Calculated properties

crystal & functional & bulk modulus B$_{0}$ [GPa] & lab value \\
\hline
rhombohedral BiFeO$_{3}$ & vdW-DF3-opt2 & 114 & bulk modulus = 100 GPa (powder, synchrotron XRD in a diamond anvil cell at room temperature) \\